Calculated properties

Hf2VRu [P4/mmm]
functional: r²SCAN
remark: not the ground state
longitudinal sound velocity vl (polycrystalline): 4.721 km/s
polycrystalline shear wave velocity: 2.619 km/s
ΘD (elastic): 333.9 K

PdZn8 [I4/mmm], using the PdAu8 cell parameters
functional: GGA-PBEsol
electronic density of states near the Fermi level (within about 0.2 eV): 0.384 states/eV per atom

Hg2Zn2Se3Te [C2]
functional: r²SCAN
volume: 27 Å³ per atom

CoNiCl6 [P-31m], uniaxially strained by +2% along [0001]
functional: LDA
remark: doubtful: the average over energy may be far from the value at the Fermi level itself, and can even change the other way
electronic density of states near the Fermi level (within about 0.2 eV): 0.524 states/eV per atom

Al3PAs2 [I-4m2], on the lattice of Ga3PAs2
functional: HSE
calculated smallest valence-to-conduction band gap at the same k-point: 2.537 eV

In3Ga4N6As [Cm]
functional: PET-OMat-S (machine-learned potential)
modulus of rigidity (Hill average): 63.75 GPa
E_Hill: 162.3 GPa
ν_VRH: 0.273
empirically estimated Vickers hardness: 9.627 GPa
longitudinal sound velocity vl (polycrystalline): 5.734 km/s
polycrystalline shear wave velocity: 3.204 km/s

Nb2Fe3Mo [R-3m]
functional: OFR2
electronic density of states near the Fermi level (within about 0.2 eV): 1.317 states/eV per atom

In5Ga3Te8 [P3m1]
functional: GGA-PBEsol
calculated energy gap: 0.3 eV

BaIn2O4 [P2_1/m], +1.6% (100) biaxial strain
functional: HSE06+BSE
BSE refractive index at 589 nm: 2.101

Rb2MnI6 [Fm-3m], using the K2MnI6 cell parameters
functional: MS1
net spin moment: 0.3 Bohr magnetons per atom

ilmenite-type MgGeO3
functional: SCAN
remark: doubtful: it includes the strain energy of another functional's geometry
energy relative to the P4mm phase: -319.2 meV per atom

In3S4 [Cmmm], under uniaxial strain of -3% in the [010] direction, other dimensions fixed
functional: HSE
electronic density of states near the Fermi level (within about 0.2 eV): 0.117 states/eV per atom

Nb2Sn [P6_3/mmc]
functional: HSE
electronic density of states near the Fermi level (within about 0.2 eV): 0.715 states/eV per atom

Zn6GaAl [Cmmm], P4/mmm order
functional: TASK
electronic density of states near the Fermi level (within about 0.4 eV): 0.255 states/eV per atom

Zr2Ru6C [Fm-3m], on the lattice of Ti2Ru6C
functional: GGA-PBEsol
electronic density of states near the Fermi level (within about 0.2 eV): 0.800 states/eV per atom

SrSiCl6 [Fm-3m], using the BaSiCl6 cell parameters
functional: HSEsol+SOC
calculated energy gap: 3.7 eV

C18H12CuS12 [P-1]
functional: rVV10
volume: 13 Å³ per atom
measured: volume = 12.90 Å³/atom (293 K, diffraction)

C4H12F2CuN20 [P4nc]
functional: r²SCAN+D3(BJ)
modulus of rigidity (Hill average): 17.01 GPa
E_Hill: 42.60 GPa
elastic modulus C11: 65.93 GPa
elastic modulus C12: 37.92 GPa
elastic modulus C13: 16.04 GPa
elastic modulus C33: 26.66 GPa

Pd2Ge [P4/nmm], +2.4% biaxial (001) strain at constant perpendicular cell length
functional: r²SCAN
mean NN distance: 2.466 Å
minimum first-shell distance around Pd: 2.425 Å
longest Pd–neighbour distance in the first coordination sphere: 3.054 Å

Ca2HFBr2 [P-4m2]
functional: AFQMC
cohesive energy per atom: 4.026 eV per atom

NiAuSn6 [R-3]
functional: SevenNet-0 (machine-learned potential)
bulk modulus K: 58 GPa

NaLiZnTe2 [P3m1], +1.5% (0001) biaxial strain
functional: optB88-vdW+U
calculated energy gap: 0.9 eV

Mg2NCl [P-6m2]
functional: rev-vdW-DF2
enthalpy of formation: -0.6 eV per atom

TiRu4NiAl2 [R-3m]
functional: r²SCAN+rVV10
volume: 13 Å³ per atom

HfZrIr2Co2In2 [P-4m2], -1.6% (001) biaxial strain
functional: HSE
calculated energy gap: 0.0 eV

α-MoO3 [Pnma], +1.6% biaxial strain in the (010) plane
functional: r²SCAN+rVV10
longest O–neighbour distance in the first coordination sphere: 1.941 Å
out-of-plane strain normal to (010): -0.492 %

TiNbAlC [P-3m1], P-3m1 ordering, 0% unlike pairs
functional: GGA-PBEsol
volume: 14 Å³ per atom

IrFeZn6 [Pmm2]
functional: MACE-MPA-0 (machine-learned potential)
remark: not the ground state
volume: 14 Å³ per atom

Ti4MoRh3 [P4/mmm]
functional: r²SCAN
volume: 15 Å³ per atom

PbSe2 [Pbcn]
functional: evGW0@r²SCAN
calculated energy gap: 0.5 eV

C6H6N2O2 [Pna2_1]
functional: r²SCAN+D3(BJ)-ATM
hole effective mass mh* harmonically averaged over directions: 5.337 m0

C20H10N2 [P-1], at p = 6 GPa
functional: RS-DDH
calculated energy gap: 1.5 eV